DFT results

When BaPtAu4 [P-6m2] is calculated with r2SCAN meta-GGA, the volume is 21.5 Å³/atom.
We ran r2SCAN meta-GGA on LiCaZnSiC6 [P-3m1] and found that its volume is 12.1 Å³/atom.
We ran r2SCAN meta-GGA on HfZr3Sn4O12 [Pc] and found that its volume is 14.2 Å³/atom.
When CsZr21Bi14N14 [R-3] is calculated with r2SCAN meta-GGA, the volume is 22.9 Å³/atom.
We ran DFT (PBEsol) on BaGe2 [P4332] and found that its volume is 27.1 Å³/atom. When BaGe2 (I41/amd) is measured, the volume is 27.76 Å³/atom (diffraction).
When NaAg3O4 [Pmmm] is calculated with r2SCAN meta-GGA, the volume is 13.3 Å³/atom.
When Ba4Ge3O10 [C2/c] is calculated with DFT (PBEsol), the volume is 16.6 Å³/atom.
When PtZrO4 [P-421m] is calculated with r2SCAN meta-GGA, the volume is 11.9 Å³/atom.
When IrCuGa2 [Fm-3m] is calculated with r2SCAN meta-GGA, the volume is 13.7 Å³/atom.
We ran r2SCAN meta-GGA on Ca3Pd15Bi2 [P63/mmc] and found that its volume is 17.2 Å³/atom.
When Ca7WO7 [P4/nmm] is calculated with r2SCAN meta-GGA, the volume is 14.0 Å³/atom.
We ran r2SCAN+rVV10 on Cs2(N3)I [P4/mbm] and found that its volume is 29.2 Å³/atom.
We ran r2SCAN meta-GGA on Ti2Mo2Mn [R-3m] and found that its volume is 15.1 Å³/atom.
When Zr2Nb3Si4 [P21/c] is calculated with r2SCAN meta-GGA, the volume is 16.7 Å³/atom.
We ran HSE06 hybrid DFT on Sr4Be4(PO4)4(OH)3F [P1] and found that its volume is 11.3 Å³/atom.
We ran r2SCAN meta-GGA on Ba2PbTiO6 [R-3m] and found that its volume is 14.2 Å³/atom.